First-principles data

Calculations on Sn2Hf (Cmcm, #63) with DFT-LDA yield a volume per atom of 21.7 Å³ per atom.
With r2SCAN+D3(BJ)-ATM, we obtain for VTa3Zn6O16 (Cm, #8) a volume per atom of 11.8 Å³ per atom.
With DFT (PBEsol), we obtain for MgS (P42/mnm) (at 4 GPa) a volume per atom of 21.7 Å³ per atom. As measured, MgS (Fm-3m) at ambient pressure has a volume of 17.61 Å³/atom (diffraction).
With HSE06 hybrid DFT, we obtain for Li2CdSnSe2Te2 (C2) a volume per atom of 29.3 Å³ per atom.
Calculations on ScHf4Ti (Amm2) (+1.2% biaxial strain in the (100) plane) with PET-OMat-S (machine-learned potential) yield a volume per atom of 22.1 Å³ per atom.
With DFT-LDA, we obtain for ZnHg2Be3S6 (P3m1, #156) a volume per atom of 17.9 Å³ per atom.
Calculations on D0a Ni3Ta with r2SCAN meta-GGA yield a volume per atom of 12.0 Å³ per atom. In the lab, it shows a volume of 12.34 Å³/atom (diffraction).
Calculations on chalcopyrite InAgSe2 (-3% uniaxial strain parallel to [110]) with DFT (PBEsol) yield a volume per atom of 27.1 Å³ per atom. Experimentally, unstrained InAgSe2 (I-42d) has a volume of 27.00 Å³/atom (diffraction).
Calculations on Sc2TeS2 (Cc, #9) with r2SCAN meta-GGA yield a volume per atom of 23.7 Å³ per atom.
With AM05, we obtain for AuLi4Cl3 (Pm-3m, #221) a volume per atom of 17.8 Å³ per atom.
Calculations on NbTeS (P2/m, #10) with vdW-DF3-opt1 yield a volume per atom of 22.5 Å³ per atom.
With rSCAN, we obtain for Ir3Rh (Pm-3m) a volume per atom of 14.1 Å³ per atom.
Calculations on NbGaO4 (I41md, #109) with r2SCAN+rVV10 yield a volume per atom of 10.8 Å³ per atom. In the lab, NbGaO4 (C2) shows a volume of 12.59 Å³/atom (diffraction).
Calculations on GaW2C (R3m, #160) with DFT (PBEsol) yield a volume per atom of 12.9 Å³ per atom.
With CHGNet 0.3.0 (machine-learned potential), we obtain for ZnAgPd2 (Fm-3m, #225) (under an applied pressure of 16 GPa) a volume per atom of 14.2 Å³ per atom.
Calculations on Ga2CaAs2 (R-3m, #166) with DFT (PBEsol) yield a volume per atom of 22.6 Å³ per atom.
With DFT (PBEsol), we obtain for B5Bi2As2Sb (R3m, #160) (ε_biax = +1% in the (0001) plane) a volume per atom of 17.3 Å³ per atom.
Calculations on PtNb2S4Se2 (P3m1, #156) with r2SCAN+D3(BJ) yield a volume per atom of 20.3 Å³ per atom.
Calculations on HAlO2 (R3m, #160) with MACE-MPA-0 (machine-learned potential) yield a volume per atom of 8.0 Å³ per atom. Experiment gives HAlO2 (Pnma) a volume of 7.37 Å³/atom (diffraction).
Calculations on Si3C (Pmn21) (-1.5% biaxial strain in the (100) plane) with r2SCAN meta-GGA yield a volume per atom of 14.4 Å³ per atom.
Calculations on SnAu2Ag2Sb (P4mm, #99) with PET-MAD-S 1.6 (machine-learned potential) yield a volume per atom of 20.7 Å³ per atom.
Calculations on MoTaNb2 (C2/m, #12) with DFT (PBEsol) yield a volume per atom of 16.9 Å³ per atom.
With DFT-LDA, we obtain for SnPb2SSe2 (P-3m1, #164) a volume per atom of 25.9 Å³ per atom.
With HSE12s, we obtain for CuAg2Pt3 (P-3m1, #164) (-2% uniaxial strain parallel to [11-20]) a volume per atom of 15.1 Å³ per atom.